Calculated properties

| Compound | Symmetry | System | Method | Remark | Result | expt. |
|---|---|---|---|---|---|---|
| Pb₂Cs₂STe₂ | #12 | - | r²SCAN+SOC | doubtful: it includes the strain energy of another functional's geometry | enthalpy of formation -0.83 eV/atom | - |
| ordered ZnSe₀.₂₅Te₀.₇₅ | #8 | - | DD-r²SCANH | - | calculated energy band gap 2.00 eV | - |
| Hf₄GeC₂S | #187 | neutral native Hf interstitial, 32 atoms/cell | r2SCAN | - | largest host-atom relaxation distance 1.987 angstrom | - |
| TlBeSbCl₆ | #143 | sheet, 2 layers thick | rVV10 | doubtful | VBM depth below vacuum 4.36 eV | - |
| Co₃Ni intermetallic | #139 | (100) surface plane, 5.2 Å thin film | PBEsol+DMFT | - | largest lasting magnetic moment of any d shell in the paramagnetic regime 1.476 μB; largest instantaneous d-shell magnetic moment 1.821 μB; quasiparticle mass enhancement 3.906 | - |
| PNF₂ | #36 | - | r²SCAN+D3(BJ) | - | a 8.424 angstrom; unit-cell parameter b 5.180 angstrom; c 4.919 angstrom | a = 8.69, b = 5.38, c = 4.86 Å (diffraction, on the paper's own axes) |
| manganese bismuth oxide MnBiO₄ | #65 | (010) surface plane, 6.7 Å thin film | PET-OMat-S (machine-learned potential) | - | surface energy 0.67 J m-2 | - |
| Rh₅NiAl₄ intermetallic | #123 | (110) surface plane, 8.4 Å thin film | PBEsol | - | average DOS within approximately ±0.2 eV of the Fermi level 0.761 states/eV per atom; spin polarization P close to the Fermi level -15.13 %; largest on-site spin moment 0.758 μB | - |